Simulation summary

When tetragonal Ni3Pt4Cu (P4/mmm) (at 10 GPa) is calculated with DFT-r2SCAN (remark: doubtful), the average volume per atom is 12.7 Å^3/atom.
When Pt2Cu3 (I4/mmm) is calculated with DFT-HSE06, the D(E) averaged from about 0.2 eV below to about 0.2 eV above EF is 0.293 states/eV per atom, the modulus of rigidity (Hill average) is 48.48 GPa, the polycrystalline Young's modulus (Hill) is 133.2 GPa, the second-order elastic constant C11 is 273.4 GPa, the second-order elastic constant C12 is 122.2 GPa and the second-order elastic constant C13 is 170.2 GPa.
We ran DFT-PBEsol on orthorhombic Ga3AlPAs3 (Pmm2) (+3% uniaxial strain along [100]) and found that its strain-induced change in total energy is 6.691 meV atom⁻¹ and its uniaxial stress σ (positive in tension) is 3.260 GPa.
We ran DFT-PBEsol on cubic Ru7Co (Fm-3m) (+1.6% biaxial strain in the (001) plane, other dimensions held) and found that its D(E) averaged from about 0.2 eV below to about 0.2 eV above EF is 1.109 states/eV per atom, its strain-induced change in total energy is 15.28 meV atom⁻¹ and its average in-plane stress (tensile positive) is 11.17 GPa.
When monoclinic Sr2CaBr6 (C2/m) (-1.5% uniaxial strain along [001]) is calculated with HSE06+D3, the lattice constant a is 17.54 Å, the b lattice parameter is 4.557 Å, the c-axis lattice parameter is 7.736 Å, the D_calc is 3.733 g/cc, the mean nearest-neighbour (NN) spacing is 2.970 Å and the shortest Ca–neighbor distance in the first coordination shell is 2.924 Å.
When orthorhombic NaNbS3 (Amm2) is calculated with DFT-PBEsol, the E_f is -0.88 eV/atom.
We ran MACE-MPA-0 (machine-learned potential) on rhombohedral VFe4AlSi2 (R3m) (R3m order with 25% unlike pairs) and found that its E_f is -0.44 eV/atom.
When trigonal AuAgPd2In2 (P3m1) (+1% biaxial strain in the (0001) plane) is calculated with PET-OMat-S (machine-learned potential), the strain-induced change in total energy is 2.081 meV atom⁻¹ and the average in-plane stress (tensile positive) is 1.830 GPa.
When orthorhombic BaCa2Pb (Cmcm) is calculated with DFT-HSE06, the E_f is -0.48 eV/atom.
When Mn3Co2PtNi2 (Fmm2) (+2.4% biaxial strain in the (001) plane, other dimensions held) is calculated with DFT-PBEsol (remark: doubtful), the D(E) averaged from about 0.4 eV below to about 0.4 eV above EF is 1.184 states/eV per atom, the largest local magnetic moment (spin contribution) is 3.014 μ_B, the strain-induced change in total energy is 18.09 meV atom⁻¹ and the average in-plane stress (tensile positive) is 9.799 GPa.
When A15 Mo3Sn (Pm-3n) is calculated with DFT-r2SCAN, the E_f is 0.06 eV/atom.
When orthorhombic ordered NiGe0.5Si0.5 (Pmc21) is calculated with DFT-r2SCAN, the lattice constant a is 3.377 Å, the b lattice parameter is 5.707 Å, the c-axis lattice parameter is 5.229 Å, the D_calc is 7.188 g/cc, the mean nearest-neighbour (NN) spacing is 2.292 Å and the shortest Ni–neighbor distance in the first coordination shell is 2.268 Å.
When cubic TiCo (Pm-3m) is calculated with DFT-HSE06, the D(E) averaged from about 0.2 eV below to about 0.2 eV above EF is 0.295 states/eV per atom, the spin polarization around the Fermi energy is 60.50 % and the largest local magnetic moment (spin contribution) is 1.606 μ_B.
When monoclinic Sc3SiSe2 (C2/m) (C2/m order) is calculated with DFT-PBEsol, the average volume per atom is 19.8 Å^3/atom.
We ran DSH on trigonal MgCd2HgTe4 (P3m1) (P3m1 order with 20% unlike pairs) and found that its theoretical bandgap is 1.24 eV.
When La4Ti3O12 (R-3) is calculated with DFT-PBEsol, the theoretical bandgap is 2.95 eV. Experiment gives it a band gap of 3.95 eV (powder, diffuse reflectance onset).